Simulation summary

Calculations on a 2D sheet of ordered SbCl$_{1.5}$I$_{1.5}$ in No. 157 (2L) with rSCAN (remark: doubtful) yield an EA of 5.20 eV. With MACE-MPA-0+D3(BJ) (machine-learned potential), we obtain for ordered Mg$_{0.2}$Zn$_{0.8}$O in No. 160 a Hill-averaged shear modulus G$_{H}$ of 41.50 GPa, an isotropic Young's modulus in the Voigt–Reuss–Hill (VRH) scheme of 113.0 GPa, a C11 of 211.4 GPa, a C12 of 107.1 GPa, a C13 of 90.13 GPa and a C33 of 222.7 GPa. With LDA, we obtain for a (110) film of AlAs (about 12 Å thick) an EA of 4.54 eV. Calculations on GdEuO2 in R3m with MACE-MPA-0 (machine-learned potential) (remark: without LO-TO splitting) yield a highest phonon wavenumber at q = 0 (without LO–TO splitting) of 333 cm^-1. With PBEsol, we obtain for Cd substituting for Al in ordered Sc$_{0.8}$Al$_{0.2}$N in No. 166 (1-in-4 replacement) a substitution energy of 5.14 eV. Calculations on the (0 1 0) face of GaAlAsSb in No. 8 (d$_{slab}$ = 10.5 Å) with HSE06@PBE yield a calculated smallest direct gap of 1.553 eV. Calculations on In substituting for Cd in ordered Mg$_{0.5}$Cd$_{0.5}$S in No. 166 (1-in-7 replacement) with r2SCAN yield a substitution energy of 0.77 eV. With LDA, we obtain for SiC in No. 187 an average volume per atom of 13.1 A^3/atom. Experimentally, SiC (R3m) has a volume of 10.35 Å³/atom (diffraction).